Computed values

r2SCAN+rVV10 run on GdAgMg8Hg22Te32 in Cm finished: bulk modulus B0 = 41 GPa
r2SCAN+rVV10 run on Ba3SnO in P6_3/mmc finished: bulk modulus B0 = 33 GPa
r2SCAN meta-GGA run on BaSc6Ge2N4 in P4/mmm finished: bulk modulus B0 = 85 GPa
r2SCAN+U run on tetragonal perovskite TiSnO3 finished: bulk modulus B0 = 75 GPa; vs expt.: TiSnO3 (R-3): bulk modulus = 23 GPa (synchrotron powder diffraction in a diamond anvil cell to 19 GPa)
r2SCAN meta-GGA run on LiMgHf2B6 in P2_1/m finished: bulk modulus B0 = 121 GPa
r2SCAN+rVV10 run on SnGeF4 in Aem2 finished: bulk modulus B0 = 20 GPa
r2SCAN+rVV10 run on YSn2O3Cl in P4/nmm finished: bulk modulus B0 = 50 GPa
r2SCAN meta-GGA run on NbPtAl in Imma finished: bulk modulus B0 = 210 GPa
r2SCAN+rVV10 run on Ba2Nd2Bi3 in R-3m finished: bulk modulus B0 = 21 GPa
r2SCAN meta-GGA run on Ag2SnSe3 in Cc finished: bulk modulus B0 = 30 GPa
r2SCAN meta-GGA run on TaRe24Ga4 in I-43m finished: bulk modulus B0 = 328 GPa
r2SCAN meta-GGA run on Ca2ScRu2 in I4/mmm finished: bulk modulus B0 = 46 GPa
r2SCAN meta-GGA run on Ru3Pt in Pmma finished: bulk modulus B0 = 319 GPa
r2SCAN meta-GGA run on Hf2ZrTi2Os5Ir5Al5 in I-4m2 finished: bulk modulus B0 = 247 GPa
r2SCAN meta-GGA run on Co7Ge2Si16 in R-3m finished: bulk modulus B0 = 161 GPa
r2SCAN+rVV10 run on rocksalt lanthanum monotelluride in Fm-3m finished: bulk modulus B0 = 61 GPa; vs expt.: bulk modulus = 60.6 GPa
r2SCAN+rVV10 run on Ra2InSb2F in P4_2/mcm finished: bulk modulus B0 = 36 GPa
r2SCAN+D4 run on AlZrTe3Cl in P-3m1 finished: bulk modulus B0 = 20 GPa
r2SCAN meta-GGA run on TiMoC2 in P6_3/mmc finished: bulk modulus B0 = 317 GPa
r2SCAN meta-GGA run on Rh2TiIn in I4/mmm finished: bulk modulus B0 = 196 GPa
r2SCAN+rVV10 run on GdSb12As11Te36 in Cm finished: bulk modulus B0 = 25 GPa
r2SCAN meta-GGA run on BaCu2GeSe2S2 in P3_121 finished: bulk modulus B0 = 57 GPa
DFT (PBEsol) run on Hf4Zr2N5 in C2/m finished: bulk modulus B0 = 242 GPa
r2SCAN+rVV10 run on Cs5LiY6Se12 in P321 finished: bulk modulus B0 = 31 GPa